Calculated properties

optB88-vdW gives Nb3HfO8 (Immm) (remark: doubtful: it includes the strain energy of another functional's geometry) a heat of formation of -3.16 eV per atom.
LDA gives an antimony-on-tungsten substitution (site 1 of 2) in W2Mo2S5Se3 (P3m1, trigonal) (1 out of 6) (remark: doubtful) a total magnetization of the cell of 0.001 μB and a maximum atom-resolved spin moment of 0.000 μB.
PBE predicts that eta-AuSn4 (Ccce, orthorhombic) has an atomic volume of 26.1 Å³/atom. As measured, AuSn4 (Aea2) has a volume of 24.84 Å³/atom (diffraction).
PBEsol gives a neutral cesium vacancy (3-fold site) in anticotunnite dicesium selenide (24-atom supercell) (remark: doubtful) a total magnetization of the cell of 0.426 μB and a maximum atom-resolved spin moment of 0.034 μB.
LDA predicts that fcc nickel(110) (7.3 Å slab) has a D(E) averaged from about 0.2 eV below to about 0.2 eV above EF of 1.883 states/eV per atom, a spin polarization around the Fermi energy of -83.69 % and a maximum atom-resolved spin moment of 0.752 μB.
LDA predicts that a two-dimensional (2D) nanosheet of diantimony trisulfide (Pnma, orthorhombic) (2L) has an ionization energy of 5.58 eV.
PBE gives FeCo2Pt3(010) (C2/m, monoclinic) (7.6 Å slab) a mean nearest-neighbour distance of 2.562 Å, a height difference between the highest and lowest nuclei in the film of 5.700 Å and a shortest interatomic distance d_min of 2.519 Å.
r2SCAN+D3(BJ) predicts that CeSn3(111) (Pm-3m, cubic) (10.9 Å slab) has a work function Φ of 3.81 eV.
r2SCAN gives ZrSSe(110) (Imma, orthorhombic) (5.3 Å slab) a surface formation energy of 0.49 J m⁻².
MACE-MPA-0 (machine-learned potential) predicts that MgInGaSnN4 (Pm, monoclinic) has a heat of formation of -0.29 eV per atom.
PBE gives a nitrogen-on-oxygen substitution (site 3 of 4) in ordered Ge0.75Si0.25O2 (P2/m, monoclinic) (with 12.5% nitrogen) a unit-cell parameter a of 4.447 Å, a b lattice parameter of 2.872 Å, a c of 8.915 Å, a ⟨d⟩ from the doped site to its 3 NNs of 1.897 Å and a relative change in mean atomic volume of 1.833 %.
LAK predicts that Zr2Ti3Nb (P-6m2, hexagonal) (remark: doubtful: it includes the strain energy of another functional's geometry) has a ΔH_mix relative to ZrTi2 (P-6m2) and ZrNb2 (P-6m2) of 8.342 meV per atom.
PBEsol predicts that F substituting for S in Hf2N2S (P63/mmc) (1 in 6) has a unit-cell parameter a of 3.560 Å, a c of 12.60 Å, a ⟨d⟩ from the doped site to its 12 NNs of 2.944 Å and a relative change in mean atomic volume of -0.050 %.
revPBE predicts that a two-dimensional (2D) nanosheet of In2Ga4Se3Te2S (remark: doubtful) has an electron affinity (EA) of 3.59 eV.
PET-OMat-S (machine-learned potential) gives Ti3Cr2N5 (C2/m, monoclinic) an atomic volume of 9.2 Å³/atom.
rev-vdW-DF2 gives GeBi2Sb2Te7 (P-3m1, trigonal) a unit-cell parameter a of 4.346 Å and a c of 23.82 Å.
PBE predicts that a neutral Pd-on-Si antisite in GdRuPdSi2 (I-4m2) (25-atom cell) has a mean outward displacement of first-shell atoms from the defect site of 0.087 Å and a displacement d_max of the most displaced host atom of 0.158 Å.
vdW-DF-cx predicts that Y2Sc3N5(110) (I4/mmm, tetragonal) (9.3 Å slab) (remark: doubtful: it includes the strain energy of another functional's geometry) has a surface formation energy of 1.29 J m⁻².
PBE gives La2Al3Ru (R-3m, rhombohedral) a ρ of 6.068 g/cm^3, a mean nearest-neighbour distance of 2.960 Å, a unit-cell parameter a of 5.642 Å, a c of 13.69 Å, an average distance from Ru to its 6 nearest neighbors of 2.804 Å and an average distance from Al to its 6 nearest neighbors of 2.815 Å.
PBEsol predicts that MgZnHF3(110) (Cmcm, orthorhombic) (4.5 Å slab) has an electron affinity (EA) of 2.11 eV.
rVV10 predicts that a sheet of In2SeS (R3m) (1 layer) has a cleavage energy Ecl of 0.32 J m⁻².
r2SCAN+D4 predicts that BiSb3Se2Te4(010) (Cm, monoclinic) (8.4 Å slab) has an electron affinity (EA) of 4.10 eV.
revPBE+D3(BJ) predicts that a two-dimensional (2D) nanosheet of 2H-stannic sulfide (4L) has a cleavage energy Ecl of 0.61 J m⁻².
PBEsol gives AuTl2 (I4/mcm, tetragonal) a D(E) averaged from about 0.2 eV below to about 0.2 eV above EF of 0.393 states/eV per atom.
HSEsol predicts that a neutral indium vacancy in ScInO3 (R32, rhombohedral) (40-atom supercell) has a calculated maximum gap around the Fermi energy of 2.447 eV, a calculated electronic gap between occupied and empty levels of 1.259 eV, a total magnetization of the cell of 3 μB and a maximum atom-resolved spin moment of 0.658 μB.
PBEsol predicts that Sb substituting for Ge (7-fold site) in Pt5NiGe3Si (Amm2) (1 in 9) has a D(E) averaged from about 0.4 eV below to about 0.4 eV above EF of 0.390 states/eV per atom.
HSE06@PBE predicts that the (010) surface of Nb2O5 (Pmmn) (6.4 Å film) has an electron affinity (EA) of 3.25 eV. In experiments on Nb2O5 (phase not stated), the electron affinity is 4.25 eV (from conduction band minimum versus vacuum).
HSE06 gives Li3Cl2I(100) (I4/mmm, tetragonal) (7.8 Å slab) a calculated Eg^dir of 4.210 eV.
PBE gives a silver-on-zinc substitution (site 2 of 3) in MgCd2Zn3O6 (P3m1, trigonal) (1 out of 9) (remark: doubtful: the moment doesn't fit the electron count, so bands are partly filled on this k-mesh) a total magnetization of the cell of 0.517 μB and a maximum atom-resolved spin moment of 0.152 μB.
PW91 predicts that rubidium graphite(10-10) (P6/mmm, hexagonal) (4.3 Å slab) has a work function Φ of 4.23 eV.
r2SCAN+D3(BJ) predicts that InBNSb (P3m1) (under -1.2% of biaxial strain in the (0001) plane (on the ordered crystal's own axes)) has a D(E) averaged from about 0.4 eV below to about 0.4 eV above EF of 0.118 states/eV per atom.
PBEsol+D3 gives zinc tin trioxide(001) (C2/m, monoclinic) (18.0 Å slab) an electron affinity (EA) of 6.48 eV.